DFT results

We ran PET-OMat-S (machine-learned potential) on tetragonal Al2S4Sr (I422) (biaxially strained by -1.6% in the (110) plane) and found that its volume is 24 Å³ per atom.
When orthorhombic InSiTe4TlZn (I222) (+1.5% uniaxial strain parallel to [100]) is calculated with HSE06, the volume is 31 Å³ per atom.
When orthorhombic Cl4MgNa2 (Cmmm) is calculated with r2SCAN+D3(BJ), the volume is 23 Å³ per atom.
We ran PBEsol on NaCaLuH6 (P-6) (at 5 GPa) and found that its volume is 10 Å³ per atom.
When trigonal ScYZr (P3m1) is calculated with PBEsol, the volume is 25 Å³ per atom.
When tetragonal Al3NbRh2 (P4/mmm) (biaxially strained by +2% in the (001) plane) is calculated with PET-OMat-S (machine-learned potential), the volume is 15 Å³ per atom.
When MgIn4GaO8 (R3m) is calculated with PBEsol, the volume is 13 Å³ per atom.
When orthorhombic ordered VGe0.5Sn0.5 (Pmm2) is calculated with r2SCAN, the volume is 19 Å³ per atom.
When monoclinic AsBi3Sn2Zn2 (C2) is calculated with HISS, the volume is 32 Å³ per atom.
We ran r2SCAN on ZnInAlSe4 (I-4) and found that its volume is 26 Å³ per atom.
When Sc3In2Ga (P4/mmm) is calculated with PET-MAD-S 1.6 (machine-learned potential), the volume is 21 Å³ per atom.
When Gd2BiO2 (I4/mmm) (-2% biaxial strain in the (001) plane) is calculated with HSE06, the volume is 20 Å³ per atom.
When InAl4NAs4 (R3m) is calculated with PBEsol, the volume is 21 Å³ per atom.
We ran r2SCAN on K2MgBrClI2 (Immm) and found that its volume is 34 Å³ per atom.
When CsRbCaBr4 (I4mm) is calculated with r2SCAN, the volume is 40 Å³ per atom.
When rhombohedral MgSe2Sr (R-3m) (biaxially strained by +1.5% in the (0001) plane) is calculated with vdW-DF3-opt1, the volume is 25 Å³ per atom.
We ran AM05 on trigonal C6MoSi5 (P3m1) and found that its volume is 11 Å³ per atom.
When SrBi2O4 (R-3m) (+3% uniaxial strain along [11-20]) is calculated with rVV10, the volume is 20 Å³ per atom.
When Li2CuPS4 (I-4) is calculated with PET-OMAD-S+D3(BJ) (machine-learned potential), the volume is 17 Å³ per atom.
When tetragonal CdNaRbTe2 (I-4m2) is calculated with r2SCAN, the volume is 35 Å³ per atom.
When trigonal CaMg2P2 (P-3m1) (-2.4% uniaxial strain parallel to [0001]) is calculated with PBEsol, the volume is 21 Å³ per atom.
When rhombohedral AlIn2N5Sc2 (R-3m) (at a pressure of 1.5 GPa) is calculated with r2SCAN, the volume is 11 Å³ per atom.
We ran r2SCAN on orthorhombic Al2B3N5 (Imm2) (at a pressure of 3 GPa) and found that its volume is 7 Å³ per atom.
We ran PET-OMat-S+D3(BJ) (machine-learned potential) on PN (C2/m) and found that its volume is 20 Å³ per atom.
When tetragonal CSi5Y8 (I-4) (biaxially strained by +1.2% in the (001) plane) is calculated with PBEsol, the volume is 23 Å³ per atom.
When orthorhombic AlAs3Ga3N (Pmm2) is calculated with PBEsol, the volume is 19 Å³ per atom.
When CuAlSe2 (P42/m) (+0.75% biaxial strain in the (001) plane) is calculated with HSE06, the volume is 29 Å³ per atom. In the lab, unstrained CuAlSe2 (I-42d) shows a volume of 21.54 Å³/atom (diffraction).
When trigonal FeV2 (P-3m1) is calculated with optB88-vdW, the volume is 12 Å³ per atom.
We ran r2SCAN+rVV10 on monoclinic NbO6PbTa (Cm) and found that its volume is 15 Å³ per atom.
When Li2BaSnO4 (I-42m) is calculated with r2SCAN, the volume is 14 Å³ per atom.
We ran PBEsol on tetragonal Cu2GeMgTe4 (I-42m) (at a pressure of 6 GPa) and found that its volume is 25 Å³ per atom.
We ran optB86b-vdW on rhombohedral Sc2Se3 (R-3c) and found that its volume is 24 Å³ per atom.